First-principles data

ZnHg3Se4 (R3m) was studied in MACE-MPA-0 (machine-learned potential), where its ΔE<sub>f</sub> equals -0.3 eV/atom.

Sr<sub>2</sub>CaSSe<sub>2</sub> (C2/c, no. 15) was studied in revTPSS (remark: doubtful: it includes the strain energy of another functional's geometry), where its energy of mixing ΔE<sub>mix</sub> (reference states: Sr<sub>3</sub>SSe<sub>2</sub> and Ca<sub>3</sub>SSe<sub>2</sub>, both in space group Immm) equals 12.50 meV atom⁻¹.

MnCo4Cd2In (Pmmm) was studied in r2SCAN meta-GGA (remark: doubtful), where its ΔE<sub>f</sub> equals 0.2 eV/atom.

CaMgZn2Al2 (P-3m1) was studied in MACE-MPA-0 (machine-learned potential), where its lowest q = 0 optical phonon frequency ν<sub>opt</sub> (minus sign if imaginary) equals 72.57 cm-1.

Sc<sub>3</sub>InO (Pm-3m, no. 221) was studied in LAK, where its ΔE<sub>f</sub> equals -1.5 eV/atom.

Within AM05, BaSnPbO<sub>3</sub> (Cc, no. 9) is found to have a V/N of 21 Å³/atom.

Li<sub>2</sub>LaBiTe<sub>4</sub> (P2/m, no. 10) was studied in optB88-vdW (remark: doubtful: it includes the strain energy of another functional's geometry), where its ΔE<sub>f</sub> equals -1.0 eV/atom.

Within r2SCAN meta-GGA, ε-InSe (P-6m2, no. 187) (+0.8% uniaxial strain along [0001]) is found to have a computed direct band gap of 0.921 eV. Experiment gives unstrained InSe (P-6m2) a band gap of 1.31 eV (4 K, near-band-edge photoluminescence peak).

Within HSE06 hybrid DFT, KGaO<sub>2</sub> (Pna2<sub>1</sub>, no. 33) (on the lattice of KAlO2) is found to have a computed bandgap energy of 5.2 eV.

Hg<sub>3</sub>Mg<sub>3</sub>ZnSe<sub>7</sub> (R3, no. 146) was studied in SOGGA (remark: doubtful: it includes the strain energy of another functional's geometry), where its ΔE<sub>f</sub> equals -0.6 eV/atom.

Within PET-OMAD-S (machine-learned potential), ZrAuIn (P63mc) is found to have a Θ<sub>D</sub> (elastic) of 240.9 K.

NiCu<sub>2</sub>Si (I-4m2, no. 119) was studied in DFT (PBEsol), where its Θ<sub>D</sub> (elastic) equals 400.4 K.

Ba2STe (R-3m) was studied in DD-RSH-CAM, where its computed bandgap energy equals 2.7 eV.

Within rVV10, CdSn<sub>2</sub>Br<sub>6</sub> (C2/m, no. 12) is found to have an incompressibility of 22 GPa.

Ba<sub>2</sub>ZrPtO<sub>6</sub> (Fm-3m, no. 225) was studied in r2SCAN meta-GGA (remark: without LO-TO splitting), where its highest phonon wavenumber at q = 0 (without LO–TO splitting) equals 782 cm-1.

Within PET-MAD-S 1.6 (machine-learned potential), CdAl<sub>4</sub>As<sub>4</sub>S (R3m, no. 160) (-0.75% biaxial strain in the (0001) plane) is found to have an orientation-averaged phonon thermal conductivity at room temperature of 20.42 W m-1 K-1, a lattice thermal conductivity perpendicular to the c axis at room temperature of 26.38 W m-1 K-1 and a lattice thermal conductivity (κ<sub>xx</sub> + κ<sub>yy</sub> + κ<sub>zz</sub>)/3 at room temperature with one isotope per element of 20.72 W m-1 K-1.